RbTbP4O12 (P21/c): calculated and measured properties

Volume. Calculations give 13.43 Å³/atom with DFT-r2SCAN. Measurements give 13.44 Å³/atom (298 K, diffraction).